DFT results

formula  symmetry  system  lab value  functional  volume [Å³/atom]
Zr2Fe3Ir  R-3m  -  -  r2SCAN  15.5
Cs2CuNbTe4  Fddd  NSP calculation  -  r2SCAN+rVV10  38.8
SrPtGe  Pnma  -  -  r2SCAN  21.6
Sr3Sc4O9  R3  -  -  r2SCAN0  13.5
ordered ZnTe0.5S0.5  I-42d  -  -  r2SCAN  23.7
ZnIn4P4S  R3m  -  -  r2SCAN  24.7
LiPF6·3H2O  P63mc  -  -  r2SCAN+rVV10  8.9
ZrIrSn  P-62m  -  volume 18.88 Å³/atom (diffraction)  r2SCAN  19.3
Ba3La4O9  R3  -  -  r2SCAN  19.8
Sc2CoCuSn2  P3m1  -  -  r2SCAN+rVV10  18.6
Mo3Al2C  P4132  -  -  PBEsol  13.2
Ag2AsSe3  Imm2  -  -  r2SCAN  25.8
In2TiF6  P-3m1  -  -  HSE06+D3  19.2
La3Co2Sn7  Cmmm  -  volume 24.28 Å³/atom (diffraction)  r2SCAN  24.7
graphite (C)  P63/mmc  -  volume 8.82 Å³/atom (diffraction)  r2SCAN+rVV10  8.7
HfTi2N  C2/m  -  -  r2SCAN  14.8
RuIn2Sn2  C2/m  -  -  r2SCAN+rVV10  22.8
KPd2O3  R-3m  -  volume 16.66 Å³/atom (293 K, diffraction)  r2SCAN  16.6
Zr4GeSb3  Pm-3m  -  -  r2SCAN  23.9
CrB-type VB  -  -  volume 9.43 Å³/atom (diffraction)  r2SCAN  9.0
ordered AlSb0.125As0.875  F-43m  -  -  r2SCAN+rVV10  23.5
Pd3P2S8  P-3m1  -  volume 22.54 Å³/atom (diffraction)  r2SCAN+rVV10  22.8
Mg2Al3B10  P6/mmm  -  -  r2SCAN  8.8
TlBH4  F-43m  -  -  r2SCAN0  13.1
ZnGe(PO4)2  C2/m  -  -  r2SCAN+rVV10  10.5
Li3Pd4  I4/mmm  -  -  r2SCAN+rVV10  12.9
CuBe2GaTe4  I-4  -  -  r2SCANh  24.8
MoRu3  P63/mmc  -  -  r2SCAN  14.0
Pb3(BO3)2  C2/m  -  -  HSE06  16.1
Nb5GaB2  I4/mcm  -  -  r2SCAN  14.5
Ba3Rh  P-31m  -  -  r2SCAN+rVV10  48.1
Ti5VC3  C2/m  -  -  r2SCAN  12.7